r2SCAN meta-GGA run on ScCoGa2 (Pnma) finished: atomic volume = 15.3 Å^3/atom
r2SCAN meta-GGA run on Hf5Co4Zn (P4/mmm) finished: atomic volume = 16.3 Å^3/atom
r2SCAN+rVV10 run on TlAg2ZrBr8 (P2/m) finished: atomic volume = 30.1 Å^3/atom
r2SCAN meta-GGA run on Na2AgF6 (P21/c) finished: atomic volume = 14.1 Å^3/atom
r2SCAN meta-GGA run on MnCo3 (I4/mmm) finished: atomic volume = 11.5 Å^3/atom
r2SCAN meta-GGA run on Co2Ni5Pt (Pbam) finished: atomic volume = 11.3 Å^3/atom
r2SCAN meta-GGA run on Ti4Ge3Si (P21/m) finished: atomic volume = 15.6 Å^3/atom
r2SCAN meta-GGA run on LiPbYF6 (P-31c) finished: atomic volume = 15.5 Å^3/atom
r2SCAN+rVV10 run on C6H12Br2N4NiO2 (P21/c) finished: atomic volume = 10.9 Å^3/atom; vs observed: volume 11.40 Å³/atom (223 K, diffraction)
r2SCAN meta-GGA run on Cu2MnSiSe4 (I-42m) finished: atomic volume = 21.6 Å^3/atom
r2SCAN meta-GGA run on Ca3Mg4Ge4 (Immm) finished: atomic volume = 22.4 Å^3/atom
r2SCAN+rVV10 run on K3Ce2AcSe6 (C2/m) finished: atomic volume = 32.1 Å^3/atom
r2SCAN meta-GGA run on AgCdF6 (P-1) finished: atomic volume = 14.1 Å^3/atom
r2SCAN+rVV10 run on C10H14AuF3N5O2P (P-1) finished: atomic volume = 10.3 Å^3/atom
r2SCAN+rVV10 run on FrAlS3 (P21/c) finished: atomic volume = 28.8 Å^3/atom
r2SCAN meta-GGA run on LiBC2O4F2 (Cmcm) finished: atomic volume = 11.3 Å^3/atom